| formula | symmetry | case | method | result | expt. |
|---|---|---|---|---|---|
| Ca2CoSi2O7 | P-421m | spins ferromagnetic | PBE | a-axis length 7.888 angstrom; unit cell dimension c 5.066 angstrom; mass density 3.237 g/cc; mean NN distance 1.790 angstrom | Ca2CoSi2O7 (P-421m): a = 7.842, c = 5.025 Å (diffraction) |
| zirconium aluminum carbide (Zr3Al3C5) | P63/mmc, #194 | - | PBEsol | a-axis length 3.334 angstrom; unit cell dimension c 27.46 angstrom; mass density 5.211 g/cc; mean NN distance 2.137 angstrom; smallest first-neighbour distance of zirconium 2.294 angstrom; maximum distance from Zr to its first-shell neighbors 2.467 angstrom | a = 3.347, c = 27.642 Å (powder, X-ray diffraction), density 5.02 g/cm³ (ceramic) |
| HfTiSi2 | P21/m | - | PBEsol | a-axis length 5.099 angstrom; lattice constant b 3.685 angstrom; unit cell dimension c 6.673 angstrom; mass density 7.485 g/cc; mean NN distance 2.516 angstrom; lattice parameter β (conventional cell) 91.03 ° | - |
| Ni3As | P63/mmc | - | PBEsol | a-axis length 5.032 angstrom; unit cell dimension c 4.054 angstrom; mass density 9.376 g/cc; mean NN distance 2.492 angstrom | - |
| PdPtSe4O10 | P-1, #2 | - | rVV10 | a-axis length 5.762 angstrom; lattice constant b 6.721 angstrom; unit cell dimension c 7.074 angstrom; mass density 5.436 g/cc; mean NN distance 1.788 angstrom; smallest first-neighbour distance of palladium 2.062 angstrom | - |
| TaMo2ReS8 | Pmm2 | -1% biaxial strain in the (010) plane | r2SCAN+D3(BJ) | a-axis length 3.204 angstrom; lattice constant b 11.98 angstrom; unit cell dimension c 5.503 angstrom; mass density 6.412 g/cc; mean NN distance 2.395 angstrom; smallest first-neighbour distance of sulfur 2.375 angstrom | - |
| rock-salt yttrium arsenide | - | - | PBE | a-axis length 5.821 angstrom; mass density 5.518 g/cc; mean NN distance 2.910 angstrom; smallest first-neighbour distance of arsenic 2.910 angstrom; maximum distance from As to its first-shell neighbors 2.910 angstrom | a = 5.786 Å (diffraction), density 5.59 g/cm³ (298 K) |
| anatase-type zirconia | I41/amd, #141 | - | PBE | a-axis length 4.032 angstrom; unit cell dimension c 10.77 angstrom; mass density 4.674 g/cc; mean NN distance 2.084 angstrom | ZrO2 (phase not stated): density 5.68 g/cm³ (powder, 298 K) |